Simulation summary

crystal; space group; system; functional; result; experiment
RuRhNi2Cu8; I4/mmm, No. 139; -; GGA-PBEsol; elastic Debye temperature 377.2 K; -
InGa6As7; R3m, No. 160; -; MACE-MPA-0 (machine-learned potential); "shear modulus (Hill average) 28.44 GPa; Young's modulus (Hill average) 73.57 GPa; elastic constant C11 105.2 GPa; elastic constant C12 39.25 GPa; elastic constant C13 31.80 GPa; elastic constant C33 117.9 GPa"; -
stibivanite (Sb2VO5); C2/c; spins ferromagnetic; r2SCAN meta-GGA; "lattice constant a 17.87 Å; lattice constant b 4.851 Å; lattice constant c 5.503 Å; density 5.233 g/cm³; mean distance to the nearest neighbour 1.896 Å; β of the conventional cell 94.96 °"; "Sb2VO5 (stibivanite-2M, C2/c): density 5.26 g/cm³ (calculated from X-ray cell); Sb2VO5 (C2/c): a = 18.03, b = 4.8, c = 5.497 Å (on the paper's own axes)"
TiNbCu4Al2; P4/mmm, No. 123; biaxially strained by +1% in the (001) plane; GGA-PBEsol; "density of states within about 0.4 eV of the Fermi level 0.610 states/eV per atom; spin polarisation near the Fermi level 1.45 %; largest spin moment on one atom 0.465 μB; mean in-plane stress, positive in tension 1.065 GPa"; -